Simulation summary

1. Ni3S2 [R32]: PET-MAD-S 1.6 (machine-learned potential) volume 13 Å3/atom [lab value: volume = 13.50 Å³/atom (diffraction)]
2. Ga3P2As [P3m1]: PBEsol (remark: without LO-TO splitting) maximum zone-center phonon frequency (no LO-TO splitting) 366 cm⁻¹
3. PbO, freestanding sheet, using the SnO cell parameters: HSE06 ionization energy 5.7 eV
4. RbCaHfNbO6 [F-43m]: LDA volume 13 Å3/atom